At the r²SCAN level, BaK2SnS2Se2 (space group C2) (remark: without LO-TO splitting) shows a highest zone-center phonon of 346 cm-1.
At the non-SCC DFTB (tight binding) level, 15R-silicon carbide (space group R3m, #160) ((112̄0) in-plane biaxial strain of -0.8%) (remark: without LO-TO splitting) shows a highest zone-center phonon of 855 cm-1. Experiment gives unstrained SiC (15R, R3m) a highest zone-centre phonon of 965 cm⁻¹ (Raman).
At the r²SCAN level, trigonal MgZn₂S₃ (space group P3m1, #156) ((0001) in-plane biaxial strain of +1%) shows a lattice constant a of 3.906 Å, a lattice constant c of 9.442 Å, a density of 3.343 g/cm³, a mean distance to the nearest neighbour of 2.355 Å, a shortest distance from Mg to its first shell of neighbours of 2.410 Å and a longest distance from Mg to its first shell of neighbours of 2.450 Å.
According to PET-OMat-S (machine-learned potential), tetragonal GdAsO₄ (gadolinium arsenate) (space group I4₁/amd, #141) (sheared by +2.25% between the [110] and [001] axes) has a lowest optical phonon at the zone centre (negative if imaginary) of 84.35 cm⁻¹.
According to r²SCAN, orthorhombic TiInSn (space group Cmcm, #63) has a lowest optical phonon at the zone centre (negative if imaginary) of 63.13 cm⁻¹.
According to HSE, Ca3Cu2Zn2P4 (space group P-3m1) (-3% uniaxial strain along [0001]) has a volume of 18.6 Å³/atom. In the lab, unstrained Ca3Cu2Zn2P4 (P-3m1) shows a volume of 18.71 Å³/atom (diffraction).
At the DFT-LDA level, tetragonal WSi (space group P4/nmm, #129) (uniaxial [100] strain of +1%) (remark: without LO-TO splitting) shows a highest zone-center phonon of 387 cm-1.
According to HSE, La2FeAlO6 (space group I4/m) (-1.5% biaxial strain in the (001) plane) (remark: not the ground state; without LO-TO splitting) has a highest zone-center phonon of 769 cm-1.
At the mBEEF level, rhombohedral SrPb₃S₄ (space group R3̄m, #166) (uniaxial [11̄00] strain of -0.5%) shows an energy relative to the unstrained cell of 0.187 meV/atom and a uniaxial stress, positive in tension of -0.347 GPa.
According to GGA-PBEsol, tetragonal Y₃Ag₂In (space group P4/mmm, #123) (remark: without LO-TO splitting) has a highest zone-center phonon of 153 cm-1.
At the r²SCAN level, half-Heusler MgCuSb (space group F-43m) shows a volume of 19.7 Å³/atom. When it is measured, the volume is 19.55 Å³/atom (diffraction).
According to DFT-LDA, rhombohedral ordered Mg₀.₅Hg₀.₅S (space group R3̄m, #166) ((0001) in-plane biaxial strain of +1%) has a volume of 23.3 Å³/atom.
At the evGW@r²SCAN level, ilmenite zinc metastannate shows a theoretical smallest direct gap of 4.215 eV. Experiment gives it a band gap of 3.7 eV (powder, optical absorption).
At the PET-MAD-S 1.6 (machine-learned potential) level, cubic NaK₂P (space group Fm3̄m, #225) shows a lowest optical phonon at the zone centre (negative if imaginary) of -28.86 cm⁻¹.
At the HSE12s level, Sr3Ca2Bi2O2 (space group P-4m2) (remark: without LO-TO splitting) shows a highest zone-center phonon of 415 cm-1.
According to HSE, orthorhombic Pd₂B (space group Pnnm, #58) ((100) in-plane biaxial strain of -1.2%) has a lowest optical phonon at the zone centre (negative if imaginary) of 90.99 cm⁻¹.
At the vdW-DF3-opt1 level, D022 NbPd₃ (space group I4/mmm, #139) (sheared by +5.4% between the [110] and [001] axes) shows a density of states within about 0.2 eV of the Fermi level of 0.479 states/eV per atom, a mean Fermi velocity of 4.522 10⁵ m/s, an energy relative to the unstrained cell of 16.25 meV/atom and a shear stress of 6.375 GPa.
According to BEEF-vdW, IrSbSe (space group Pmn21) has a volume of 21.7 Å³/atom.
At the GGA-PBEsol level, CsRbSn2O3 (space group R-3m) (-2.4% biaxial strain in the (10-10) plane) shows an energy relative to the unstrained cell of 5.083 meV/atom and a mean in-plane stress, positive in tension of -1.446 GPa.
At the GFN1-xTB (tight binding) level, orthorhombic ordered In₀.₅Al₀.₅P₀.₅As₀.₅ (space group Pmm2, #25) (uniaxial [001] strain of +1.5%) shows a lowest optical phonon at the zone centre (negative if imaginary) of 11.57 cm⁻¹.
At the r²SCAN level, IrAl (space group P3m1) shows a density of states within about 0.2 eV of the Fermi level of 0.531 states/eV per atom, a Drude plasma energy (mean over directions) of 5.526 eV, a Drude plasma energy (in the basal plane) of 6.155 eV, a Drude plasma energy (along c) of 3.977 eV, a resistivity times mean free path, ρλ (mean over directions) of 9.524 10⁻¹⁶ Ω m² and a resistivity times mean free path, ρλ (in the basal plane) of 7.685 10⁻¹⁶ Ω m².
According to GGA-PBEsol, orthorhombic LaLuSe₃ (space group Pnma, #62) has a lowest optical phonon at the zone centre (negative if imaginary) of 28.35 cm⁻¹, a mean electronic relative permittivity of 8.661 and a long-wavelength refractive index (mean over directions) of 2.943.
According to PET-OMat-S (machine-learned potential), tetragonal W₃Si₄ (space group I4/mmm, #139) has an elastic constant C44 of 191.1 GPa, a Poisson's ratio (Hill average) of 0.217, a longitudinal speed of sound in a polycrystal of 6.170 km/s, a transverse speed of sound in a polycrystal of 3.709 km/s and an elastic Debye temperature of 506.6 K.
At the MACE-MPA-0 (machine-learned potential) level, Ba2CaZn3O3S3 (space group R3) (-4.5% biaxial strain in the (0001) plane) shows an energy relative to the unstrained cell of 30.20 meV/atom and a mean in-plane stress, positive in tension of -5.476 GPa.
At the r²SCAN level, CdAl2SeTe3 (space group P1) shows a formation energy of -0.67 eV/atom.
At the LAK level, CrIr3 (space group Pm-3m) shows a density of states within about 0.2 eV of the Fermi level of 0.633 states/eV per atom, a mean Fermi velocity of 6.068 10⁵ m/s, a spin polarisation near the Fermi level of 43.32 % and a largest spin moment on one atom of 2.636 μB.
At the rVV10 level, 1T-germanium diiodide shows a theoretical smallest direct gap of 1.830 eV. Measurements on it find a band gap of 2.59 eV (optical measurement).
According to GGA-PBEsol, tetragonal B₂AsP (space group P4̄m2, #115) has a volume of 12.6 Å³/atom.
According to WC, KMg4SbBi2 (space group P4/mmm) (+2.4% uniaxial strain along [001], other dimensions held) has a theoretical smallest direct gap of 0.782 eV.
According to r²SCAN, hexagonal ordered KBr₀.₅Cl₀.₅ (space group P6̄m2, #187) has a static dielectric constant of 3.9.
According to GGA-PBEsol, tetragonal Au₂NiGa (space group P4/mmm, #123) (cell parameters taken from Ir₂NiGa) has a magnetic moment of 0.00 μB/atom.
According to r²SCAN, tetragonal Li₂ZnCl₄ (lithium tetrachlorozincate) (space group P4̄2m, #111) has a mean electronic relative permittivity of 2.582, a long-wavelength refractive index (mean over directions) of 1.607 and a birefringence (extraordinary less ordinary index) of 0.011.